[r2SCAN] La6FeSn2 (space group P-62m): formation energy = -0.47 eV per atom
[r2SCAN] cubic perovskite strontium ferrate(IV): incompressibility = 156 GPa [experiment: bulk modulus = 146 GPa]
[Boltzmann equation in r2SCAN] chalcopyrite SnMgAs2: coherence fraction κ_C/(κ_P + κ_C) at 300 K from r2SCAN BTE calculations = 1.00 %, ratio of maximum to minimum directional lattice thermal conductivity at 300 K from the Boltzmann transport equation with the r2SCAN functional = 1.06, r2SCAN BTE phonon thermal conductivity κ_ph in the direction of poorest heat conduction at 300 K = 13.70 W m-1 K-1, mean phonon Γ/ω at 300 K (r2SCAN BTE) = 0.70 %, Tr(κ_L)/3 (r2SCAN, T = 300 K) = 14.0 W m-1 K-1
[r2SCAN, at 300 K with vibrations] Cd2MnTe3 (space group P3m1): r2SCAN volume at 300 K including vibrational effects = 34.17 Å³/atom
[r2SCAN+U] LaMoO3 (space group Pnma), temperature: 300: 4-phonon to total scattering rate ratio τ_4ph⁻¹/τ_tot⁻¹ for heat-carrying modes (phonon BTE, r2SCAN+U, 300 K) = 8.4 %, r2SCAN+U BTE phonon MFP at 50% thermal conductivity accumulation at 300 K = 41.4 nm
[r2SCAN's bands fitted to HSE06's (with spin-orbit coupling)] sodium sulfite (Na2SO3) (space group P-3): HSE06+SOC band gap of the bands used = 6.44 eV
[r2SCAN] Ag2GaBO4 (space group I-4): incompressibility = 153 GPa
[rev-vdW-DF2] IrSbS (space group Pca21): calculated density = 10.21 g/cm3, formation energy with respect to competing phases = -95 meV/atom [experiment: IrSbS (pyrite type, P213): density = 10.45 g/cm³ (298 K, ordered, X-ray density)]